[r²SCANh] CoAs₂O₆ (P3̄1m): cell volume per atom = 9.8 A^3/atom
[r²SCAN+rVV10] GeSCl₂ (Pnna): cell volume per atom = 26.8 A^3/atom
[r²SCAN+rVV10] MnGaF₅ (C2/c): cell volume per atom = 12.5 A^3/atom
[HSE06] BaRu2O6 (P-31m): cell volume per atom = 14.8 A^3/atom
[r2SCAN] CsAsSe₂ (P2₁/c): cell volume per atom = 35.4 A^3/atom; vs experimental value: volume 33.99 Å³/atom (292 K, diffraction)
[r2SCAN] CuGaO₂ (copper gallium oxide) (P2₁): cell volume per atom = 11.9 A^3/atom; vs experimental value: CuGaO2 (R-3m): volume 11.32 Å³/atom (diffraction)
[r2SCAN] Ac₂Ir (Pnma): cell volume per atom = 38.4 A^3/atom
[r²SCAN+rVV10] TaCr₂ (P6₃/mmc): cell volume per atom = 13.6 A^3/atom; vs experimental value: volume 14.11 Å³/atom (diffraction)
[r2SCAN] Bi₂O₂Se (bismuth oxyselenide) (I4/mmm): cell volume per atom = 18.6 A^3/atom; vs experimental value: volume 18.49 Å³/atom (diffraction)
[r²SCANh] TiS₂ (titanium disulfide) (I4₁md), without spin polarization: cell volume per atom = 19.7 A^3/atom; vs experimental value: TiS2 (C2/m): volume 39.12 Å³/atom (diffraction)
[r²SCAN+rVV10] ZnIn2GeN4 (I-42m): cell volume per atom = 13.3 A^3/atom
[PBEsol] La₃Ga₅O₁₂ (lanthanum gallium garnet) (Ia3̄d): cell volume per atom = 12.6 A^3/atom
[r2SCAN] Pd₃Ga (Pm3̄m): cell volume per atom = 14.7 A^3/atom
[r²SCAN+U+rVV10] SrNiTeO6 (P312): cell volume per atom = 13.0 A^3/atom
[r²SCAN+rVV10] tetragonal scheelite bismuth vanadate: cell volume per atom = 12.6 A^3/atom; vs experimental value: BiVO4 (Pbcn): volume 13.44 Å³/atom (diffraction)
[r2SCAN] L12 TiCo₃: cell volume per atom = 11.5 A^3/atom; vs experimental value: volume 11.80 Å³/atom (diffraction)
[r2SCAN] LaPd₂Ge₂ (I4/mmm): cell volume per atom = 19.5 A^3/atom
[r2SCAN] Li3SnB5O10 (P-1): cell volume per atom = 11.3 A^3/atom
[r2SCAN] L12 Pt3Ag (Pm-3m): cell volume per atom = 15.6 A^3/atom; vs experimental value: volume 14.83 Å³/atom (diffraction)
[r2SCAN] HoPt₂Si₂ (P4/nmm): cell volume per atom = 17.0 A^3/atom
[r2SCAN] SrCu₇O₁₂ (Im3̄): cell volume per atom = 9.6 A^3/atom
[r2SCAN] Ru₅CuAl₆ (Immm): cell volume per atom = 13.2 A^3/atom
[r²SCAN+rVV10] Zr8C3N2 (C2/m): cell volume per atom = 15.6 A^3/atom
[r2SCAN] U2RuC2 (I4/mmm): cell volume per atom = 14.9 A^3/atom